Computed values

When Na3Ag2AuF6 [C2/m, #12] is calculated with DFT (PBEsol) (remark: doubtful), the orientationally averaged effective hole mass (harmonic average) is 5.713 m_e.

We ran DD-PBE0+SOC on CaMg2Ga2N4 [Cm, #8] and found that its calculated direct band gap is 3.042 eV.

We ran r2SCAN meta-GGA on KS [Immm] (remark: without LO-TO splitting) and found that its highest Γ-point phonon frequency is 480 cm^-1.

When InGa2BP4 [R3m, #160] is calculated with GFN1-xTB (tight binding), the lowest Γ-point phonon frequency excluding acoustic modes (imaginary reported as negative) is 43.79 cm^-1.

When Y2CoPdC [P4/mmm, #123] is calculated with PET-OMat-S (machine-learned potential), the compression modulus is 112 GPa.

We ran DFT-LDA on KMgCdInSe2S2 [C2, #5] and found that its energy relative to the composition-weighted average of KCd2InSe2S2 and KMg2InSe2S2 in their Fmm2 forms is 2.472 meV/atom.

When InGa3N4 [P-4m2] (+2.25% uniaxial strain along [100]) is calculated with DFT-LDA, the calculated direct band gap is 0.927 eV. As measured, InGa3N4 (alloy, P63mc) has a band gap of 2.55 eV (film, 105 nm, 295 K, optical transmission).

We ran r2SCAN meta-GGA on Rb2AuF [R-3m] (remark: without LO-TO splitting) and found that its highest Γ-point phonon frequency is 164 cm^-1.

We ran DFT (PBEsol) on MgSc2ZrO [P4/mmm] and found that its ΔEf is -1.2 eV per atom.

When AgAl [Cmcm, #63] (same cell size and shape as AgSn) is calculated with HISS+SOC (remark: doubtful: it relaxed to a cell whose proportions differ from the given one's by over 8%), the average DOS within approximately ±0.2 eV of the Fermi level is 0.294 states/eV per atom and the ⟨vF⟩ is 10.45 10⁵ m/s.

When ordered Sn0.25Si0.75O2 [Cmmm, #65] is calculated with r2SCAN meta-GGA (remark: without LO-TO splitting), the highest Γ-point phonon frequency is 925 cm^-1.

When ordered PbSe0.2Te0.8 [C2/m, #12] (+3% (010) biaxial strain, out-of-plane dimension fixed) is calculated with GFN1-xTB (tight binding), the strain energy is 34.16 meV/atom and the mean in-plane stress σ∥ (positive = tensile) is 5.840 GPa.

When CdInSbSe [R3m, #160] is calculated with SevenNet-l3i5 (machine-learned potential), the single-crystal elastic constant C44 is 11.87 GPa, the Poisson's ratio (Voigt–Reuss–Hill average) is 0.357, the polycrystalline longitudinal elastic wave velocity vl is 3.309 km s⁻¹, the polycrystalline shear wave velocity is 1.560 km s⁻¹ and the elastic Debye temperature θD is 162.0 K.

We ran DFT (PBEsol) on Sc2SbAsO6 [R3m] (-0.8% biaxial strain in the (10-10) plane) and found that its lowest Γ-point phonon frequency excluding acoustic modes (imaginary reported as negative) is 45.95 cm^-1.

We ran MACE-MPA-0 (machine-learned potential) on NbHf2SiC4 [P3m1, #156] and found that its lowest Γ-point phonon frequency excluding acoustic modes (imaginary reported as negative) is 50.67 cm^-1.

We ran HSE06 hybrid DFT on SrZn4 [I4/mmm] (remark: without LO-TO splitting) and found that its highest Γ-point phonon frequency is 208 cm^-1.